1. Na2H4InO4F (P4/nmm): evGW0@PBEsol calculated band gap 6.57 eV
2. α-nitrogen (Pa-3), under 0.5 GPa: HSE06+D3 (remark: doubtful: the pseudopotential, basis or grid may have caused an error) calculated band gap 9.43 eV; vs expt.: N2 (Pa-3): optical gap 8.5 eV (film, 6 K, VUV absorption)
3. trigonal CoGe4 (P3121), cell parameters taken from RuGe4: DFT-HSE06 calculated band gap 0.00 eV
4. triclinic C20H14N2 (P-1), under 3 GPa: HSE06+D3 calculated band gap 2.65 eV
5. hexagonal Co2BaSi (P63/mmc), biaxial ε∥ = -3.6%, (0001) plane: DFT-HSE06 calculated band gap 0.00 eV
6. HfSn3O8 (P2), at 6 GPa: DFT-PBEsol calculated band gap 2.53 eV
7. tetragonal In2Ni12CrV (I4/mmm): PBEsol+DMFT calculated band gap 0.00 eV
8. monoclinic NbTa2TiS8 (P2/m), [100]–[001] shear strain: +3.6%: optB88-vdW calculated band gap 0.00 eV
9. TeAsBr (C2/m), on the lattice of TeAsI: evGW0@r2SCAN calculated band gap 1.31 eV
10. Sr2GeO2Te2 (C2/m), at 3 GPa: B3PW91 calculated band gap 1.80 eV
11. orthorhombic FeCrH (Pmma), biaxial ε∥ = -0.75%, (100) plane: DFT-HSE06 calculated band gap 0.00 eV
12. rhombohedral AgBC4PN3 (R3m), uniaxially strained by +2.4% along [11-20]: PBE0-1/3 calculated band gap 6.45 eV
13. orthorhombic Au5Mn2Si (Pbam): PBEsol+DMFT calculated band gap 0.00 eV
14. tetragonal NiMoV2 (P4/mmm), under 3 GPa: HSE12s calculated band gap 0.00 eV
15. monoclinic wolframite scandium niobate: B3LYP calculated band gap 5.40 eV; vs expt.: optical gap 4.8 eV (from a fit with excitons, not a Tauc plot, at room temperature, by diffuse reflectance, on a powder)
16. orthorhombic MoTiTa2Si4 (Pmm2), uniaxially strained by -0.5% along [010]: DFT-HSE06 calculated band gap 0.00 eV
17. monoclinic SnCdNaKS4 (C2): DFT-HSE06 (remark: doubtful: the cells may differ in a second way, such as a distortion that only some of them made, so their differences needn't come from the stated change) calculated band gap 2.26 eV
18. NbSn2 (Fddd), at 4 GPa: DFT-PBEsol calculated band gap 0.00 eV; vs expt.: NbSn2 (Fddd) at ambient pressure: band gap 0 eV (a metal, no gap)
19. monoclinic cadmium aluminate (CdAl2O4) (P21/m), biaxial ε∥ = -1%, (001) plane: DFT-HSE06 calculated band gap 4.16 eV
20. Sr3Cd2Sn2 (Immm): DFT-PBEsol calculated band gap 0.00 eV
21. orthorhombic MnLiN (Pmn21): DFT-HSE06 calculated band gap 0.00 eV
22. tetragonal SrZrO3 (I4/mcm): DFT-PBEsol calculated band gap 3.68 eV
23. trigonal VMoHfTe6 (P3m1): optB88-vdW calculated band gap 0.00 eV
24. trigonal PtSnHfTe6 (P3m1), under 4.5 GPa: r2SCAN+rVV10 calculated band gap 0.00 eV